Calculations on pseudowollastonite-type strontium metasilicate with r2SCAN yield a bulk elastic modulus of 80 GPa. Measurements on SrSiO3 (Pm-3m) find a bulk modulus of 211 GPa (diamond-anvil cell P-V data).
With r2SCAN, we obtain for Ni2Sn in #194 a ΔEf of -0.10 eV per atom.
Calculations on K3VSe4 in #62 with r2SCAN+rVV10 yield a net magnetization of 0.00 μB per atom.
With r2SCAN, we obtain for VCoSb in #216 an average volume per atom of 16.4 A^3/atom.
Calculations on Ni5Pd2(1 1 0) surface in #72 with r2SCAN (remark: on (110), O next to Ni, H to Ni and Pd) yield a r2SCAN H2O* dissociation barrier of 0.94 eV, an energy barrier for dissociating gaseous H2O on the surface (r²SCAN) of 0.37 eV and a r2SCAN saddle-point energy for H2O dissociation of 0.37 eV.
With r2SCAN, we obtain for Co15Ga16Sn in #225 an elastic shear modulus of 66 GPa and a Young's modulus of 176 GPa.
Calculations on LuY2In3O9 in #185 with HSE06 yield a calculated band gap Eg of 3.51 eV.
Calculations on Co2HfGe(1 1 0) surface in #225 with r2SCAN yield an E_surf of 2.09 J m⁻².
With r2SCAN, we obtain for LiNi3O4 in #221 a highest magnetic moment on any atom of 1.43 μ_B, a magnetization of 0.00 T, a modulus of the electron spin polarization P(EF) of 0.00 % and an energy advantage of parallel spin alignment over the best alternative arrangement of -25 meV per magnetic atom.
Calculations on Re5Al8 in I4/m with r2SCAN yield a ρ of 9.88 g/cm^3, a decomposition energy (negative if stable) of 240 meV per atom, an energy of cohesion of 5.24 eV per atom and a density of states at the Fermi level of 0.25 per eV per atom.
With r2SCAN+rVV10, we obtain for ordered Sr0.5Ca0.5Te in #166 a ΔEf of -1.98 eV per atom.
With r2SCAN, we obtain for NaBa12Ag6(1 1 0) surface in #204 an E_surf of 0.35 J m⁻².